CaAl4O7 (C2/c)
functional: r2SCAN
bulk modulus: 123 GPa
modulus of rigidity: 49 GPa
Young's modulus (Y): 129 GPa
expt.: bulk modulus = 123 GPa (single crystal, high-pressure synchrotron single-crystal X-ray diffraction)